1. rhombohedral Ba3Ni2Tc2O12 in R3m: r²SCAN+U formation energy from the elements -2.07 eV/atom
2. hexagonal CsScCl3 in P63/mmc: DFT-r2SCAN modulus of rigidity (G) 10 GPa, elastic modulus (E) 25 GPa
3. tetragonal Cu2ZnTiS4 in P-42m: DFT-r2SCAN calculated electronic band gap 1.32 eV
4. monoclinic SrMg2Hf3N6 in C2/m: DFT-r2SCAN calculated density 8.39 g/cm^3, decomposition energy (negative if stable) 109 meV atom⁻¹, cohesive energy 5.97 eV/atom
5. orthorhombic LaNiIr4 in Cmmm: DFT-r2SCAN calculated density 15.69 g/cm^3, cohesive energy 6.49 eV/atom, total DOS at the Fermi energy 0.97 per eV per atom
6. orthorhombic BaU2Po6 in Immm: DFT-PBE atomic volume 38.0 Å3/atom
7. CaIr2P2 in I4/mmm: DFT-r2SCAN calculated density 10.34 g/cm^3, decomposition energy (negative if stable) 172 meV atom⁻¹, total DOS at the Fermi energy 0.40 per eV per atom
8. CrS in I4/mmm: r²SCAN+rVV10 atomic volume 19.0 Å3/atom [measured: CrS (P63/mmc): volume 14.81 Å³/atom (diffraction)]
9. tetragonal TlRa2Br5 in I4/mcm: r²SCAN+rVV10 formation energy from the elements -2.05 eV/atom
10. triclinic Ra2PbSn2S5 in P-1: r²SCAN+rVV10 atomic volume 28.9 Å3/atom
11. tetragonal Au2MnAl in P4/mmm: DFT-r2SCAN atomic volume 16.2 Å3/atom
12. cubic Sc4Ru7As6 in Im-3m: DFT-r2SCAN bulk modulus B 184 GPa
13. orthorhombic BeAl2S4 in Pnma: r²SCANh total magnetic moment per atom 0.00 μB/atom
14. monoclinic PtS2 in C2/m: r²SCAN+D4 formation energy from the elements -0.34 eV/atom [measured: PtS2 (P-3m1): formation enthalpy -108.8 kJ/mol]
15. KCuVO4 in I-4: DFT-r2SCAN calculated density 3.30 g/cm^3, decomposition energy (negative if stable) 46 meV atom⁻¹, cohesive energy 4.95 eV/atom
16. Sn3Br2Cl4 in Amm2: r²SCAN+rVV10 calculated min. direct gap 2.86 eV, calculated Eg^SOC 2.66 eV
17. tetragonal Cs3EuI5 in I4/mcm: DFT-PBE atomic volume 55.7 Å3/atom
18. BeSiF6 in R-3: DFT-HSE06 formation energy from the elements -3.20 eV/atom
19. monoclinic Cs2WO4 in C2: r²SCAN+rVV10 modulus of rigidity (G) 9.4 GPa, elastic modulus (E) 24.7 GPa
20. LiCd2AlS4 in P-42m: HSEsol formation energy from the elements -1.08 eV/atom
21. trigonal SmAl2Sn2 in P-3m1: DFT-r2SCAN calculated density 5.69 g/cm^3, decomposition energy (negative if stable) 125 meV atom⁻¹, total DOS at the Fermi energy 0.31 per eV per atom
22. rhombohedral KMoN6 in R-3m: r²SCAN+rVV10 calculated density 2.97 g/cm^3, decomposition energy (negative if stable) 151 meV atom⁻¹, cohesive energy 4.64 eV/atom, total DOS at the Fermi energy 0.48 per eV per atom
23. monoclinic FeHF3(HF2) in Cc: r²SCAN+U largest atomic magnetic moment 4.09 μB, spontaneous magnetization 0.00 T, E(lowest non-FM order) − E(FM) -56 meV per magnetic atom
24. calcite-type ScBO3: DFT-HSE06 calculated electronic band gap 6.29 eV